Computed values

Formula; Symmetry; Case; Theory; Remark; Result; experiment
beta-Y2Si2O7; C2/m; -; WC; doubtful: it includes the strain energy of another functional's geometry; formation energy -3.28 eV/atom; -
Pt2Si (diplatinum silicide); Pnma, #62; (010) face, 7.3 Å film; DFT (PBEsol); -; surface energy 1.80 J/m2; -
tr3-calcium disilicide(11-20) slab; -; 9.5 Å film; vdW-DF; -; surface energy 1.12 J/m2; -
Mo3S5Se; Cm, #8; two-dimensional crystal, 1 layer; HSE06@PBE; -; calculated smallest direct gap 2.320 eV; -
Bi3Sb; Cm, #8; -; DFT (PBE); -; "lattice constant a 8.407 Å; lattice constant b 4.529 Å; lattice constant c 7.849 Å; density 8.741 g/cm³; mean distance to the nearest neighbour 3.047 Å; β of the conventional cell 107.8 °"; -
In2GaAlN4; Pm, #6; -; DFT (PBEsol); -; "density 6.111 g/cm³; mean distance to the nearest neighbour 1.972 Å; lattice constant a 5.409 Å; lattice constant b 3.314 Å; lattice constant c 5.797 Å; β of the conventional cell 90.06 °"; -
Ga7AlN8; Cm, #8; N-site Si (Si_N) (site 2 of 6), 1 in 24; HSEsol; -; "calculated widest gap near the Fermi level 1.170 eV; calculated gap between filled and empty levels 0.856 eV; net spin moment of the cell 1 μB; largest spin moment on one atom 0.175 μB"; -
Ti2ZrCN2(110) slab; I4mm, #107; 8.7 Å film; r2SCAN meta-GGA; -; surface energy 1.45 J/m2; -
Sn2SeS3; -; sheet; DFT-LDA; -; electron affinity 5.56 eV; -
WC; P63/mmc; -; MACE-MPA-0 (machine-learned potential); -; volume 10.4 Å³/atom; WC (P-6m2): volume 10.38 Å³/atom (300 K, diffraction)
RuCoPt3Al5; Amm2, #38; -; DFT (PBEsol); -; magnetic moment 0.02 μB/atom; -
Tl2O (thallous oxide); -; O-site N (N_O) in a sheet, 11.1% N; HSE06@PBE; -; "calculated widest gap near the Fermi level 0.949 eV; calculated gap between filled and empty levels 0.949 eV; net spin moment of the cell 1 μB; largest spin moment on one atom 0.221 μB"; -
ZnSiPAs(11-20) slab; R3m, #160; 7.8 Å film; DFT (PBEsol); -; calculated smallest direct gap 0.254 eV; -
MgH4ZnO4; -; neutral vacant O site (Va_O) (3-fold site) in a sheet, 20-atom cell; DFT-LDA; doubtful; electron affinity 1.28 eV; -
Zr2SnPtS8; C2/m, #12; two-dimensional crystal, 2 layers; r2SCAN+D3(BJ); doubtful; hole mass (harmonic mean over directions) 0.554 m_e; -
rutile titania; P42/mnm, #136; Ti-site Fe (Fe_Ti), 1 in 8; r2SCAN meta-GGA; -; "net spin moment of the cell 4 μB; largest spin moment on one atom 3.042 μB"; -